DFT results

## trigonal BeZn2S3 in P3m1, at 1 gigapascals
hybrid DFT (HSE06) results
lowest zone-centre optic mode frequency (negative when imaginary): 67.44 cm^-1

## rhombohedral Mg4RhPd2Au in R-3m, uniaxial ε_[0001] = +2%, ε_⊥ = 0
DFT (r2SCAN) results
remark: without LO-TO splitting
highest phonon wavenumber at q = 0 (without LO–TO splitting): 292 cm^-1

## Mn2GaC MAX phase in P6_3/mmc
r2SCAN+SOC results
magnetization M: 1.22 μB/atom

## monoclinic Sr2Zn3CdGe2Si2 in C2
SOGGA results
density of states N(E) averaged over approximately E_F ± 0.4 eV: 0.244 states/eV per atom

## trigonal SnSi3 in P-3m1, +1.5% axial strain in the [0001] direction
DFT-PBEsol results
mean atomic volume: 23.5 Å^3/atom

## AuAg2Zn in P4/mmm, on the lattice of AuCu2Zn
optB88-vdW results
density of states N(E) averaged over approximately E_F ± 0.2 eV: 0.263 states/eV per atom
mean magnitude of the group velocity on the Fermi surface: 10.39 10⁵ m/s

## Cs3Bi2Br9 in P-3m1, +1.5% biaxial strain in the (0001) plane
DFT (r2SCAN) results
strain energy E_s: 1.119 meV atom⁻¹
average of the two in-plane principal stresses (tension taken as positive): 0.288 GPa

## tetragonal silicon tetrabromide in I-42m, at 2 gigapascals
evGW@r2SCAN results
calculated E_gap: 7.37 eV

## hexagonal MgCdZnSe3 in P6_3mc
DFT-PBEsol results
c13: 36.64 GPa
c33: 92.39 GPa
c44: 14.47 GPa
Poisson's ratio (Hill): 0.353
polycrystalline P-wave velocity: 4.002 km s⁻¹
aggregate shear-wave velocity V_S: 1.910 km s⁻¹

## hexagonal Rh2Zn4GeSi in P-6m2
DFT-PBEsol results
heat of formation: -0.37 eV atom⁻¹

## open-framework silicon (Si24), -1.6% axial strain in the [010] direction
SevenNet-l3i5 (machine-learned potential) results
mean atomic volume: 21.8 Å^3/atom
experiment: unstrained Si (Fd-3m): volume 20.02 Å³/atom (298 K, diffraction)

## RaBaSe2 in R-3m
hybrid DFT (HSE06) results
mean atomic volume: 38.1 Å^3/atom

## cubic NbWV4 in F-43m
DFT-PBEsol results
Poisson's ratio (Hill): 0.336
polycrystalline P-wave velocity: 6.015 km s⁻¹
aggregate shear-wave velocity V_S: 2.992 km s⁻¹
Debye characteristic temperature from elastic data: 412.1 K

## orthorhombic Al5PAsSb3 in Imm2, at 1 gigapascals
DFT-PBEsol results
lowest zone-centre optic mode frequency (negative when imaginary): 50.49 cm^-1

## orthorhombic K2NaSbS2Se2 in Fmm2
PET-OMAD-S+D3(BJ) (machine-learned potential) results
Debye characteristic temperature from elastic data: 207.2 K

## monoclinic Sr2Au4ZnAgAl4 in C2/m
PET-OMat-S (machine-learned potential) results
aggregate shear-wave velocity V_S: 1.889 km s⁻¹
Debye characteristic temperature from elastic data: 226.4 K

## tetragonal Al5P4Sb in I-4
GFN1-xTB (tight binding) results
mean atomic volume: 21.9 Å^3/atom

## tetragonal InAlAsP in P-4m2
SCAN results
remark: doubtful: it includes the strain energy of another functional's geometry
heat of formation: -0.48 eV atom⁻¹

## orthorhombic Zr3Ru3Ir3Al2In in Imm2
hybrid DFT (HSE06) results
excess enthalpy over a mechanical mixture of F-43m ZrRuIrAl and F-43m ZrRuIrIn: 5.064 meV atom⁻¹

## RbKNa2Se2 in P4mm
DFT (r2SCAN) results
heat of formation: -1.30 eV atom⁻¹

## cubic MoZn6 in Fm-3m
DFT-PBEsol results
resistivity ρ at 300 K: 53.1 micro-ohm cm

## cubic Ba2LaFeO6 in Fm-3m
MACE-MPA-0 (machine-learned potential) results
remark: not the ground state
mean atomic volume: 15.3 Å^3/atom

## monoclinic lead titanate in P2_1/m, (100) in-plane biaxial strain of -1.5%
DFT (r2SCAN) results
lowest zone-centre optic mode frequency (negative when imaginary): 48.34 cm^-1
one-third of the trace of the high-frequency dielectric tensor: 5.109
mean long-wavelength refractive index: 2.260
experiment: unstrained PbTiO3 (P4mm): electronic permittivity 6.25, refractive index 2.6977 (at 589 nm)

## orthorhombic Li2Ga in Cmcm, +2% axial strain in the [010] direction
hybrid DFT (HSE06) results
density of states N(E) averaged over approximately E_F ± 0.2 eV: 0.200 states/eV per atom
strain energy E_s: 0.830 meV atom⁻¹
uniaxial stress σ (positive in tension): 0.764 GPa

## orthorhombic Hf4N4SO in Cmmm
DFT-PBEsol results
G_VRH: 36.06 GPa
VRH Young's modulus: 100.1 GPa
ω_max(Γ) of the simulation cell: 789.1 cm^-1
Poisson's ratio (Hill): 0.388
polycrystalline P-wave velocity: 5.159 km s⁻¹
aggregate shear-wave velocity V_S: 2.209 km s⁻¹

## orthorhombic VW3N4 in Amm2
DFT (LDA) results
density of states N(E) averaged over approximately E_F ± 0.2 eV: 0.495 states/eV per atom

## ReB2-type ruthenium diboride, -1% axial strain in the [0001] direction
DFT (r2SCAN) results
density of states N(E) averaged over approximately E_F ± 0.2 eV: 0.331 states/eV per atom
strain energy E_s: 2.236 meV atom⁻¹
uniaxial stress σ (positive in tension): -7.948 GPa

## trigonal HfSSe in P3m1, (0001) in-plane biaxial strain of -2%
rVV10 results
remark: without LO-TO splitting
highest phonon wavenumber at q = 0 (without LO–TO splitting): 317 cm^-1

## tetragonal ZnCdHg2Te4 in P-42m
vdW-DF3-opt2 results
calculated E_gap: 0.00 eV

## tetragonal FeCo2Al4 in I4/mmm
optB88-vdW results
heat of formation: -0.48 eV atom⁻¹

## monoclinic Sr2AgCuS4 in C2/m
r2SCAN+rVV10 results
remark: doubtful: it includes the strain energy of another functional's geometry
heat of formation: -1.24 eV atom⁻¹

## InAl2PAs2 in Immm
PET-OMat-S (machine-learned potential) results
heat of formation: -0.14 eV atom⁻¹